{"formula": "Zn₂As₃I", "sg": "No. 15", "case": "+1.5% uniaxial strain along [010], other dimensions held", "xc": "HSE06@PBE", "calculated band gap [eV]": 1.55}
{"formula": "InBNP", "sg": "No. 156", "xc": "DFT-HSE06", "calculated band gap [eV]": 0.62}
{"formula": "Ta₃Al₅", "sg": "No. 47", "case": "+3% shear strain between [010] and [001]", "xc": "DFT-r2SCAN", "calculated band gap [eV]": 0.00}
{"formula": "yttrium sesquiselenide", "sg": "No. 166", "xc": "HSE06@PBE", "calculated band gap [eV]": 2.41}
{"formula": "LiScBr₄", "sg": "No. 65", "xc": "PBE0", "calculated band gap [eV]": 4.13}
{"formula": "ordered Ge₀.₅Si₀.₅O₂", "sg": "No. 4", "xc": "DFT-r2SCAN", "calculated band gap [eV]": 4.69}
{"formula": "monoclinic Ba₂BiTaO₆", "xc": "DFT-HSE06", "calculated band gap [eV]": 3.51, "experimental value": "Ba2BiTaO6 (R-3): band gap = 3.2 eV (film, 40 nm, optical absorption)"}
{"formula": "GaAlAsSb", "sg": "R3m", "case": "+4.5% shear strain between [1-100] and [11-20]", "xc": "HSE06@PBE", "calculated band gap [eV]": 0.78}
{"formula": "B33 HfNi", "xc": "DFT-PBEsol", "calculated band gap [eV]": 0.00}
{"formula": "corundum-type gallium(III) oxide", "xc": "GW (G0W0@PBE)", "calculated band gap [eV]": 4.08, "experimental value": "band gap = 5.1 eV (α, corundum)"}
{"formula": "TaVO₅", "sg": "No. 10", "xc": "DFT-PBE", "calculated band gap [eV]": 0.26}
{"formula": "Hg₃S₂Se", "sg": "No. 156", "case": "at 3 GPa", "xc": "PBEsol+U", "calculated band gap [eV]": 0.00}
{"formula": "YSn2Pb", "sg": "P4/mmm", "xc": "DFT (LDA)", "calculated band gap [eV]": 0.00}
{"formula": "scandium aluminate", "sg": "No. 161", "xc": "DFT-PBE", "calculated band gap [eV]": 4.67}
{"formula": "HfTa₃Cr₂C₆", "sg": "No. 5", "case": "no spin", "xc": "DFT-PBE", "calculated band gap [eV]": 0.00}
{"formula": "defect chalcopyrite mercury gallium selenide", "case": "+2% biaxial strain in the (001) plane, other dimensions held", "xc": "DFT-PBEsol", "calculated band gap [eV]": 0.91, "experimental value": "unstrained HgGa2Se4 (defect chalcopyrite, I-4): band gap = 1.95 eV (298 K)"}
{"formula": "cuprite copper(I) oxide", "xc": "LAK", "calculated band gap [eV]": 0.85, "experimental value": "band gap = 2.2 eV (direct)"}
{"formula": "double perovskite Ba₂LiOsO₆", "case": "+1.5% biaxial strain in the (111) plane, other dimensions held", "xc": "DFT-PBE", "calculated band gap [eV]": 0.00}
{"formula": "stannic oxide", "sg": "No. 74", "xc": "HSE06@PBE", "calculated band gap [eV]": 3.48, "experimental value": "SnO2 (rutile, P42/mnm): band gap = 3.54 eV (298 K, direct)"}
{"formula": "high quartz (silicon dioxide)", "case": "-1.2% uniaxial strain along [1-100]", "xc": "HSE06@PBE", "calculated band gap [eV]": 7.45, "experimental value": "unstrained SiO2 (α-quartz, P3121): band gap = 8.9 eV"}
{"formula": "BaSrHfZrO₆", "sg": "No. 129", "case": "+1.5% shear strain between [001] and [110]", "xc": "DFT-PBEsol", "calculated band gap [eV]": 3.30}
{"formula": "Bi6TeSe5", "sg": "P3m1", "case": "+1% biaxial strain in the (0001) plane", "xc": "PBE+D3", "calculated band gap [eV]": 0.00}
{"formula": "Ga₂AlPAs₂", "sg": "No. 119", "xc": "GW (G0W0@PBEsol)", "calculated band gap [eV]": 1.92}
{"formula": "TlTaS₃", "sg": "No. 62", "xc": "PBE0@PBE", "calculated band gap [eV]": 1.88, "experimental value": "optical gap = 0.78 eV (at an unstated temperature)"}
{"formula": "2H beta-gallium(II) selenide", "xc": "PBE+D4", "calculated band gap [eV]": 0.85, "experimental value": "band gap = 2.09 eV (hexagonal)"}
{"formula": "ordered HgSe₀.₅Te₀.₅", "sg": "No. 160", "case": "at 6 GPa", "xc": "DFT-PBEsol", "calculated band gap [eV]": 0.00}
{"formula": "ScAsSe₂Te", "sg": "No. 160", "case": "on the lattice of ScSbSe2Te", "xc": "SCAN", "calculated band gap [eV]": 0.59}
{"formula": "ordered Sn₀.₆₂₅Ge₀.₃₇₅O", "sg": "No. 99", "case": "P4mm order with 17% unlike pairs", "xc": "HSE06@PBE", "calculated band gap [eV]": 1.03}
{"formula": "stannite-type silver zinc tin sulfide", "case": "+2.4% biaxial strain in the (100) plane, other dimensions held", "xc": "HSE06@PBE", "calculated band gap [eV]": 1.14}
{"formula": "MgZn₂O₃", "sg": "No. 156", "case": "-3% biaxial strain in the (0001) plane, other dimensions held", "xc": "SCAN", "calculated band gap [eV]": 1.79, "experimental value": "MgZn2O3 (alloy, P63mc): band gap = 3.99 eV (film, optical transmission)"}
{"formula": "WMoSe₂Te₂", "sg": "No. 44", "case": "+2% uniaxial strain along [001]", "xc": "PBE+D3(BJ)", "calculated band gap [eV]": 0.60}
{"formula": "Ru2B3", "sg": "P63/mmc", "case": "+0.5% biaxial strain in the (0001) plane", "xc": "DFT (LDA)", "calculated band gap [eV]": 0.00}